Calculated properties

Si2CGe [R3m], (0001)-plane biaxial strain: +1.5% / RPBE / DOS within ~0.2 eV of EF 0.062 states/eV per atom
Pb2NCl [R-3m], at a pressure of 1 GPa / r2SCAN / cell volume per atom 22 Å³/atom
SnZrSe4 [C2/m], +1% strain applied along the [001] axis / PBE+D3(BJ) / cell volume per atom 25 Å³/atom
GaSi2 [P-3m1] / LDA / mean magnitude of the group velocity on the Fermi surface 12.53 10⁵ m/s
zinc-blende BeSe [F-43m], -3.6% uniaxial strain along [111], other dimensions held / PBEsol / mean NN distance 2.171 angstrom / minimum first-shell distance around Se 2.171 angstrom / longest Se bond length in the first coordination shell 2.203 angstrom
Mo2S3Te, sheet, -1.5% biaxial strain in its plane / r2SCAN / CBM depth below vacuum 3.9 eV
Pb4Hf2V2O13 [Imm2] / r2SCAN / magnetization M 0.0 μB per atom
SnSiC2 [P3m1], P3m1 order with 12% unlike pairs / PET-OMAD-S+D3(BJ) (machine-learned potential) / cell volume per atom 13 Å³/atom
AlFeLa2O6 [R-3], -3% strain applied along the [0001] axis / PBEsol / DOS within ~0.2 eV of EF 0.499 states/eV per atom / spin polarization around the Fermi energy -100 % / maximum local spin moment 0.878 Bohr magnetons / energy relative to the unstrained structure 9.168 meV/atom / applied uniaxial stress (σ > 0 for tension) -8.906 GPa
YLaTe6, 2D sheet, ε_biax = +1.5% in plane / PBE (remark: doubtful) / DOS within ~0.2 eV of EF 0.268 states/eV per atom
VSe2, sheet, +1% uniaxial strain along a shortest lattice vector, other dimensions held / PET-OMat-S (machine-learned potential) (remark: not the ground state) / energy relative to the unstrained structure 0.568 meV/atom / uniaxial stress (tension positive) 0.565 N/m
VReSTe3 [P3m1], at 3 GPa / PBE+D3(BJ) / calculated Eg 0.0 eV
AlTi2N3 [P-3m1], at a pressure of 8 GPa / r²SCAN+rVV10 / cell volume per atom 9 Å³/atom
Cs2VPbCl6 [Fm-3m] / revPBE / enthalpy of formation -1.8 eV per atom
1T-hafnium diselenide, +1.6% (0001) biaxial strain, out-of-plane dimension fixed / PET-OMAD-S+D3(BJ) (machine-learned potential) / lowest zone-center optical phonon frequency (negative if imaginary) 101.1 cm-1
tetragonal tin monoxide / rev-vdW-DF2 / cell volume per atom 18 Å³/atom [experiment: volume 17.48 Å³/atom (diffraction)]
aphthitalite (NaK3S2O8), (10-10)-plane biaxial strain: +2.4% / optB88-vdW / calculated Eg 5.2 eV
ordered GaP0.6As0.4 [R3m] / PBE / lowest zone-center optical phonon frequency (negative if imaginary) 47.39 cm-1
PbTiSr2O6 [I4/m] / r2SCAN (remark: doubtful) / harmonic average of the effective mass of holes over crystal directions 2.335 m₀
CaNa2NI [P4/mmm], -3% strain applied along the [100] axis / PBE / c lattice constant 4.757 angstrom / D_calc 3.294 g/cm^3 / mean NN distance 2.609 angstrom / minimum first-shell distance around I 3.384 angstrom / longest I bond length in the first coordination shell 3.469 angstrom / mean ε_trans 0.553 %
Sn2HfSr3O9 [P4/mmm] / CHGNet 0.3.0 (machine-learned potential) / lowest zone-center optical phonon frequency (negative if imaginary) -96.58 cm-1
L10 FeNi [P4/mmm], at a pressure of 3 GPa / MACE-MPA-0 (machine-learned potential) / lowest zone-center optical phonon frequency (negative if imaginary) 173.4 cm-1
ordered PbSe0.5Te0.5 [P3m1], in the Hg2SeTe lattice / PET-OMat-S (machine-learned potential) / lowest zone-center optical phonon frequency (negative if imaginary) 24.91 cm-1
PtHfS4 [P2/m], (001)-plane biaxial strain: +1.6% / PBE+D3(BJ) / calculated minimum direct energy gap 0.944 eV